First-principles data

compound	space group	case	lab value	functional	remark	result
La2Pt2IBr	C2/m	-	-	DFT-LDA	doubtful	average electron effective mass 1.38 m₀
HfIr4Al3	P4/mmm	-	-	DFT-LDA	-	enthalpy of formation -0.95 eV atom⁻¹
Ge3C	P-3m1	-	-	PET-OMAD-S (machine-learned potential)	-	elastic stiffness c44 49.98 GPa; Poisson's ratio νH in the Hill approximation 0.270; hardness (Vickers, empirical estimate) 7.766 GPa; isotropic aggregate VP 5.381 km/s; polycrystalline transverse sound velocity 3.020 km/s; ΘD (elastic) 389.7 K
CdZn4Se2Te3	R3m	-	-	HISS+SOC	-	computed E_gap 1.15 eV
AlB2	P6/mmm	+2.4% uniaxial strain along [11-20]	-	DFT-LDA	-	atomic volume 8.5 Å^3/atom
Zn3Al	I4/mmm	-	-	HSEsol	-	electronic density of states near the Fermi level (within about 0.2 eV) 0.254 states/eV per atom; average electron speed at the Fermi level 16.43 10⁵ m/s
SrLaAu2P2	P-3m1	-3.6% uniaxial strain along [11-20]	-	HSE12s	-	electronic density of states near the Fermi level (within about 0.2 eV) 0.308 states/eV per atom; E(ε) − E(0) 13.36 meV atom⁻¹; tension-positive uniaxial stress -5.157 GPa
Sn4AsI5	C2/m	-	-	r²SCAN	without LO-TO splitting	maximum zone-center phonon frequency (no LO-TO splitting) 148 1/cm
Zn2PN3	Cmc21	-1% uniaxial strain along [100]	-	GGA-PBEsol	without LO-TO splitting	maximum zone-center phonon frequency (no LO-TO splitting) 979 1/cm
CaWO4	P2/c	-	CaWO4 (scheelite, I41/a): electronic permittivity = 3.75 (along c), refractive index = 1.918 (at 589 nm)	GGA-PBEsol	-	softest optical mode frequency at q = 0 (negative if unstable) 78.55 1/cm; mean electronic dielectric constant ε∞ 4.224; direction-averaged n(0) 2.055
TiSn2Se6	P-31m	on the lattice of TiSn2S6	-	HSE06+D3(BJ)	-	softest optical mode frequency at q = 0 (negative if unstable) -55.05 1/cm
Ti3WAl2	P4/mmm	-	-	DFT-LDA	-	computed E_gap 0.00 eV
Cs2HOCl	P21/m	-	-	DFT-LDA	-	mean electronic dielectric constant ε∞ 2.658; direction-averaged n(0) 1.630
Ga4SiO4	I-4	-	-	GFN1-xTB (tight binding)	-	softest optical mode frequency at q = 0 (negative if unstable) 76.94 1/cm
ScInS3	P21/m	+1.5% uniaxial strain along [010]	-	DFT-LDA	without LO-TO splitting	maximum zone-center phonon frequency (no LO-TO splitting) 386 1/cm
Pb2Zn2SeSTe2	Pm	on the lattice of Pb2Sn2SeSTe2	-	HSE	doubtful: a control may not isolate what it is meant to, or may not be quite as described	computed E_gap 0.94 eV
SrPt2Al9	P6/mmm	-	-	PET-OMat-S (machine-learned potential)	-	softest optical mode frequency at q = 0 (negative if unstable) -64.12 1/cm
Ca3InO	Pm-3m	-	-	HSE	without LO-TO splitting	maximum zone-center phonon frequency (no LO-TO splitting) 275 1/cm
Ca3In2Ga	Cmmm	-	-	PET-MAD-S 1.6 (machine-learned potential)	-	atomic volume 26.9 Å^3/atom
SrAu2Si2	I4/mmm	on the lattice of SrCu2Si2	-	r²SCAN	-	ρph(300 K) in the ab plane 9.772 micro-ohm cm; c-axis electron-phonon resistivity at 300 K 6.210 micro-ohm cm; electron-phonon mass enhancement parameter λ 0.242; 300 K electron mean free path 17.81 nm
Nb3Co2Cu	P-3m1	-1% uniaxial strain along [11-20]	-	r²SCAN	-	atomic volume 14.2 Å^3/atom
KBaBO3	C2/m	-	-	GGA-PBEsol	-	εs 14.0
ordered Sr0.8Ba0.2S	I4/mmm	-	-	HSE	-	computed minimum vertical band gap 3.346 eV
BaAuSn	Imm2	-	-	PET-OMat-S (machine-learned potential)	-	incompressibility 41 GPa
HfWSi	Pnma	-	-	BEEF-vdW	-	electronic density of states near the Fermi level (within about 0.4 eV) 0.415 states/eV per atom
VCu3	Fm-3m	-	-	HSE	-	elastic stiffness c13 147.9 GPa; elastic stiffness c33 179.7 GPa; elastic stiffness c44 117.2 GPa; Poisson's ratio νH in the Hill approximation 0.344
ordered CdSe0.5Te0.5	I-42d	-	-	r²SCAN	-	atomic volume 31.9 Å^3/atom
GaScIn2N4	I4/mmm	at 8 GPa	-	GGA-PBEsol	without LO-TO splitting	maximum zone-center phonon frequency (no LO-TO splitting) 610 1/cm
Si3P4	P63/m	-	Si3P4 (P-43m): highest zone-centre phonon = 494 cm⁻¹ (nanostructure, infrared absorption)	r²SCAN	without LO-TO splitting	maximum zone-center phonon frequency (no LO-TO splitting) 558 1/cm
NbW2	Cmme	-	-	LAK	-	atomic volume 17.0 Å^3/atom
CsAu2Cl2I	P21/m	-	-	HSE	-	softest optical mode frequency at q = 0 (negative if unstable) -54.10 1/cm
Ta2CN	P3m1	-	-	HSE03	-	atomic volume 13.4 Å^3/atom